DFT results

Crystal & Symmetry & measured & Method & Result \\
\hline
rhombohedral Ba$_2$Pd$_6$GaSb & R$\bar{3}$m & - & r2SCAN & average net Bader charge per Ba atom 1.36 e; average net Bader charge per Pd atom -0.55 e; average net Bader charge per Ga atom 0.47 e; average net Bader charge per Sb atom 0.09 e \\
tetragonal CrPdAl$_2$ & P4/mmm & - & r2SCAN & real permittivity ε′ at 633 nm 4.5; imaginary dielectric function ε$_2$(633 nm) 18 \\
double perovskite Ca$_3$WO$_6$ & - & band gap 3.6 eV (powder, diffuse reflectance) & GW (G0W0 from r²SCAN) & calculated direct band gap 5.53 eV; QP renormalization factor Z$_{VBM}$ 0.75; Z$_{CBM}$ 0.80; calculated band gap including spin-orbit coupling 5.22 eV; calculated smallest same-k valence-to-conduction gap with SOC 5.44 eV \\
hexagonal CaNi$_2$Zn$_9$ & P6/mmm & - & r2SCAN & average net Bader charge per Ca atom 1.28 e; average net Bader charge per Ni atom -0.45 e; average net Bader charge per Zn atom -0.04 e \\
orthorhombic La$_2$MgN & Imma & - & r²SCAN+rVV10 & net magnetization 0.05 μ_B/atom \\
trigonal K$_3$HCl$_2$ & P$\bar{3}$m1 & - & r²SCAN+rVV10 & first-neighbor distance r(K–H) 2.92 Å; first-neighbor distance r(K–Cl) 3.09 Å \\
monoclinic Ac$_2$HgO$_4$ & C2/m & - & r2SCAN & formation energy per atom -2.78 eV atom⁻¹ \\
monoclinic SnGeSe$_3$ & P2$_1$/c & - & r²SCAN+rVV10 shifted to the HSE06 gap & calculated absorption edge offset above E$_g$ 0.35 eV; threshold energy for direct absorption of 10 per micrometer 2.28 eV; linear absorption coefficient (direct transitions, 589 nm) 3.4 per μm; ideal solar conversion efficiency of a 0.5 micron thick PV cell without phonon-assisted absorption 20.2 % \\
RbNa3Li12Si4O16 & I4/m & - & r2SCAN & linear pressure coefficient of E$_g$ 81.8 meV/GPa; calculated V(dE_g/dV) -6.33 eV; calculated volume deformation potential of the minimum direct band gap -6.39 eV; inverse volume compressibility 77.4 GPa \\
monoclinic KUI$_6$ & C2/m & - & r²SCAN+rVV10 & maximum spin moment within an atomic sphere 1.43 Bohr magnetons \\
tetragonal Rb$_5$AuPoO$_2$ & P4/mmm & - & r²SCAN+rVV10 & first-neighbor distance r(Au–O) 2.00 Å; first-neighbor distance r(Rb–O) 2.74 Å; first-neighbor distance r(Rb–Po) 3.81 Å \\
K3FeS3 & P21/c & - & r²SCAN+rVV10 & bulk elastic modulus 23 GPa \\
orthorhombic Ag$_2$SbTeSe$_2$ & Cmc2$_1$ & - & r²SCAN+rVV10 & occupied Te 5s band centre relative to E$_F$ -11.22 eV; Te 5p electron count per atom (filled states) 4.4; occupied Te 5p band centre relative to E$_F$ -2.58 eV; Se 4p electron count per atom (filled states) 4.7; occupied Se 4p band centre relative to E$_F$ -2.98 eV \\
tetragonal La$_2$Ni$_4$GaP$_3$ & P$\bar{4}$m2 & - & r2SCAN & D(E$_F$) 0.49 per eV per atom \\
Y3CoPd & P21/m & - & r2SCAN & d ln M/d ln V 0.51; inverse volume compressibility 54.1 GPa \\
tetragonal BaGa$_2$Sn$_2$ & I4/mmm & - & r2SCAN & magnitude of C$_Q$(Ga) 17.9 MHz; highest-frequency Ga NQR line 8.94 MHz; electric field gradient (EFG) V$_{zz}$ at tin nuclei -17.3 ×10²¹ V/m²; Sn-site field-gradient asymmetry parameter 0.00 \\